DFT-LDA predicts that NiLa2Si3 (space group P-6m2, hexagonal) has a unit-cell parameter a of 4.025 Å and a c of 8.510 Å. PBE+D3(BJ) gives P substituting for Se in a sheet of Al2SeS (1 in 9) a conduction band minimum below the vacuum level of 5.18 eV. PBE+D3(BJ) gives V substituting for W in WMoSe2Te2 (space group P3m1) (1 in 4) a unit-cell parameter a of 3.396 Å, a c of 12.99 Å, an average distance from the impurity site to the 6 nearest atoms of 2.581 Å and a change in average atomic volume of -0.639 %. r²SCAN+rVV10 predicts that neutral antisite S on the W sublattice (SW) in MoW2NbS8 (space group P-6m2, hexagonal) (supercell of 36 atoms) has a mean outward displacement of first-shell atoms from the defect site of 0.095 Å and a largest host-atom relaxation distance of 0.184 Å. optB88-vdW predicts that SnPbSe2(11-20) surface (space group R-3m, rhombohedral) (film thickness 4.3 Å) has an ionisation energy of 4.84 eV. DFT (r2SCAN) gives Pb3SSeTe(11-20) surface (space group P3m1, trigonal) (film thickness 8.6 Å) an ionisation energy of 4.81 eV. DFT (PBEsol) predicts that SrBaLi2F6 (space group P4/mmm, tetragonal) has a K0 of 81 GPa. DFT (PBE) predicts that a neutral P-site vacancy (VP) in ordered InP0.5As0.5 (space group P-4m2, tetragonal) (pure-element reservoirs, 32-atom supercell) has an E_f of 2.52 eV. DFT (PBEsol) gives VScSi2 (space group Pmn21, orthorhombic) (remark: doubtful: it includes the strain energy of another functional's geometry) a formation energy per atom of -0.66 eV atom⁻¹. DFT (PBE) predicts that SnPbSTe (space group R3m, rhombohedral) has a cell volume per atom of 30.0 Å³ per atom. DFT (r2SCAN) gives the (010) surface of InI (space group Cmcm) (6.2 Å film) an average nearest-neighbor distance ⟨dNN⟩ of 3.191 Å, a slab thickness between the outermost nuclei of 3.642 Å and a minimum nearest-neighbour distance of 3.191 Å. HSE06@PBE predicts that AuCsO(100) surface (space group Cmcm, orthorhombic) (film thickness 11.6 Å) has an ionisation energy of 3.60 eV. SevenNet-l3i5 (machine-learned potential) gives zinc-blende SiGe (space group F-43m) a K0 of 79 GPa. LAK predicts that Hf2CO (space group R-3m, rhombohedral) (remark: doubtful: it includes the strain energy of another functional's geometry) has a formation energy per atom of -1.87 eV atom⁻¹. optB88-vdW gives Ga2In2PSb3 (space group R3m, rhombohedral) (remark: doubtful: it includes the strain energy of another functional's geometry) a formation energy per atom of -0.07 eV atom⁻¹. PBE+D3(BJ) gives CuSbPCl (space group P3m1, trigonal) a unit-cell parameter a of 3.723 Å, a c of 6.801 Å, a mass density of 5.120 g/cm^3, an average nearest-neighbor distance ⟨dNN⟩ of 2.545 Å and a mean layer spacing of 6.801 Å. DFT (PBE) gives ordered Hf0.875Zr0.125Si (space group C2, monoclinic) a mean nearest-neighbour (NN) distance of zirconium for a coordination number of 7 of 2.775 Å and a mean nearest-neighbour (NN) distance of hafnium for a coordination number of 7 of 2.768 Å. DFT (r2SCAN) predicts that NiIrSi (space group P-62m, hexagonal) has a formation energy per atom of -0.53 eV atom⁻¹. DFT (r2SCAN) predicts that the (11-20) surface of In2PSb (space group R-3m) (8.0 Å film) has a workfunction of 4.17 eV. rev-vdW-DF2 predicts that rhombohedral graphite (C) has a cell volume per atom of 8.7 Å³ per atom. Experiment gives it a volume of 8.74 Å³/atom (diffraction). RPBE predicts that CuCoFe2(110) surface (space group Pmmm, orthorhombic) (film thickness 8.0 Å) has a workfunction of 4.80 eV. DFT (PBEsol) gives neutral interstitial Cs (Cs_i) in HgCs2GeCl6 (space group Amm2, orthorhombic) (supercell of 30 atoms) a DOS within ~0.4 eV of EF of 0.054 states/eV per atom. SevenNet-l3i5 (machine-learned potential) gives Pd4V3TiSi4 (space group Pm, monoclinic) a cell volume per atom of 14.3 Å³ per atom. DFT (PBE) predicts that a neutral Zr-site vacancy (VZr) in TaZrC2 (space group R-3m, rhombohedral) (supercell of 28 atoms) has a DOS within ~0.4 eV of EF of 0.224 states/eV per atom. hybrid DFT (HSE06) gives SnGeSi2O8 (space group C2, monoclinic) (remark: doubtful: it includes the strain energy of another functional's geometry) an energy of mixing ΔE_mix (reference states: SnSiO4 and GeSiO4, both in space group C2221) of 1.593 meV/atom. DFT-LDA gives a neutral As-site vacancy (VAs) (site 1 of 2) in Al4As2SbP (space group R3m, rhombohedral) (supercell of 32 atoms) a calculated energy separation between the highest filled and lowest empty states of 0.000 eV. DFT (PBE) predicts that Fe2O3(0001) surface (space group R-3c, rhombohedral) (film thickness 8.9 Å) has a workfunction of 3.96 eV. In experiments on it, the work function is 5.4 eV (α, single crystal, (0001) face, polished and annealed). r²SCAN+D3(BJ) predicts that an isolated sheet of InSbSeTe2 (space group R3m, rhombohedral) (2L) has a cleaving energy of 0.36 J/m2. DFT (PBEsol) gives MoTi2Si6(001) surface (space group C222, orthorhombic) (film thickness 12.9 Å) a γ_surf of 2.19 J/m2. PBE+D3 gives AlIn2Sb3 (space group I-4m2, tetragonal) a calculated band gap of 0.26 eV. DFT (r2SCAN) predicts that ordered Ta0.75Nb0.25C(010) surface (space group C2/m, monoclinic) (film thickness 7.9 Å) has a workfunction of 3.86 eV. rev-vdW-DF2 predicts that a neutral Pt-site vacancy (VPt) in PtSn2S6 (space group P-3m1, trigonal) (supercell of 36 atoms) has a calculated maximum gap around the Fermi energy of 0.242 eV and a calculated energy separation between the highest filled and lowest empty states of 0.242 eV.